PET-MAD-S 1.6 (machine-learned potential) predicts that Co2Ni2As3P (Pmm2) (at 15 GPa) has a volume of 12 Å^3/atom.
PET-OMat-S (machine-learned potential) predicts that Ti₂NbN₃ (Immm, orthorhombic) (+1.5% uniaxial strain along [100]) has a volume of 10 Å^3/atom.
SCAN predicts that LaNi2P2 (I4/mmm) (remark: doubtful: it relaxed to a cell whose proportions differ from the given one's by over 8%) has a volume of 16 Å^3/atom. As measured, LaNi2P2 (I4/mmm) has a volume of 15.47 Å³/atom (diffraction).
MACE-MPA-0 (machine-learned potential) predicts that W₅Mo₂ (C2/m, monoclinic) (-0.8% biaxial strain in the (010) plane) has a volume of 16 Å^3/atom.
PET-OMat-S (machine-learned potential) predicts that 6H-zinc sulfide (-0.8% biaxial strain in the (0001) plane) has a volume of 20 Å^3/atom. Experiment gives unstrained ZnS (4-layer polytype, P63mc) a volume of 19.81 Å³/atom (diffraction).
PBEsol predicts that berlinite (aluminum phosphate) (-1.5% uniaxial strain along [11-20]) has a volume of 13 Å^3/atom. In the lab, unstrained AlPO4 (P3221) shows a volume of 12.88 Å³/atom (298 K, diffraction).
PBEsol gives AgCuNiSn (Pmm2) a volume of 15 Å^3/atom.
MACE-MPA-0 (machine-learned potential) predicts that ordered Ge₀.₂₅Si₀.₇₅O₂ (C2, monoclinic) (+0.8% uniaxial strain along [010]) has a volume of 16 Å^3/atom.
PBE predicts that chalcopyrite CuInSe2 (I-42d) (-1% uniaxial strain along [001]) has a volume of 25 Å^3/atom. In the lab, unstrained CuInSe2 (I-42d) shows a volume of 24.29 Å³/atom (diffraction).
PET-MAD-S 1.6 (machine-learned potential) predicts that VMoSiN (R3m, rhombohedral) (at 1.5 GPa) has a volume of 11 Å^3/atom.
PBEsol gives Cs₂CoSe₂ (Ibam, orthorhombic) (remark: not the ground state) a volume of 33 Å^3/atom.
PBEsol gives Ce₂BiO₂ (I4/mmm, tetragonal) (-1.5% biaxial strain in the (100) plane) a volume of 20 Å^3/atom. Experimentally, unstrained Ce2BiO2 (I4/mmm) has a volume of 22.35 Å³/atom (diffraction).